Computed values

WMn2In [P4/mmm, no. 123] was studied in rMS-RPBEl (remark: doubtful), where its cell volume per atom equals 15.8 A^3/atom. Within PET-OMAD-S (machine-learned potential), Zn5HgTe6 [P1] is found to have a cell volume per atom of 26.1 A^3/atom. CsNbN2 [Fd-3m] was studied in optB88-vdW, where its cell volume per atom equals 22.3 A^3/atom. CoRh [Pnma, no. 62] was studied in DFT (PBEsol), where its cell volume per atom equals 12.1 A^3/atom. PbHg2SeTe2 [I4/mmm, no. 139] was studied in MACE-MPA-0 (machine-learned potential), where its cell volume per atom equals 30.1 A^3/atom. Within TM, rock-salt CaO [Fm-3m] (+1.2% uniaxial strain along [110]) is found to have a cell volume per atom of 14.0 A^3/atom. In the lab, unstrained CaO (Fm-3m) shows a volume of 13.91 Å³/atom (diffraction). NaInMoF6 [P312, no. 149] was studied in DFT (PBEsol), where its cell volume per atom equals 17.5 A^3/atom. Within vdW-DF2, NaBaCoH6 [F-43m] is found to have a cell volume per atom of 12.7 A^3/atom. Au4Pd4Ge [I4/mmm] was studied in MACE-MPA-0 (machine-learned potential), where its cell volume per atom equals 16.7 A^3/atom. Within SevenNet-l3i5 (machine-learned potential), Hf3Mn2Ag [P4/mmm, no. 123] is found to have a cell volume per atom of 17.2 A^3/atom. Within PET-OMAD-S (machine-learned potential), ordered Be2MgSe0.5Te2.5 [Cm, no. 8] is found to have a cell volume per atom of 24.5 A^3/atom. Mn2Ni3AlS8 [R-3m, no. 166] was studied in r2SCAN meta-GGA, where its cell volume per atom equals 17.0 A^3/atom. Within PET-OMat-S (machine-learned potential), In2ScPd3 [P4/mmm, no. 123] is found to have a cell volume per atom of 18.1 A^3/atom. Within r2SCAN meta-GGA, BaAl2TiO6 [I-42m, no. 121] is found to have a cell volume per atom of 10.5 A^3/atom. Within MACE-MPA-0 (machine-learned potential), LiAgGe2 [P-6m2, no. 187] is found to have a cell volume per atom of 31.1 A^3/atom. W3Co2Al3 [P-62m, no. 189] was studied in r2SCAN+SOC, where its cell volume per atom equals 14.3 A^3/atom. CrNi6Al [P4/mmm, no. 123] was studied in MACE-MPA-0 (machine-learned potential), where its cell volume per atom equals 11.2 A^3/atom. Within r2SCAN meta-GGA, V2CrGaO6 [R3, no. 146] is found to have a cell volume per atom of 9.9 A^3/atom. Within MS-B86bl, Hf5ZrSe3 [R3, no. 146] is found to have a cell volume per atom of 20.9 A^3/atom. Within SCAN+rVV10, Sc2SiSe [R-3m, no. 166] is found to have a cell volume per atom of 20.5 A^3/atom. Cd4ZnGaN2 [P-6m2] was studied in r2SCAN+rVV10, where its cell volume per atom equals 16.7 A^3/atom. Within HSE06 hybrid DFT, B27-titanium monoboride (uniaxially strained by +4.5% along [100]) is found to have a cell volume per atom of 10.8 A^3/atom. As measured, unstrained TiB (Pnma) has a volume of 10.67 Å³/atom (diffraction). Co2AgS4 [Fd-3m, no. 227] (at p = 2.5 GPa) was studied in PET-OMAD-S (machine-learned potential), where its cell volume per atom equals 15.5 A^3/atom. Ge6HfSe8 [R-3] was studied in r2SCAN+rVV10, where its cell volume per atom equals 26.0 A^3/atom.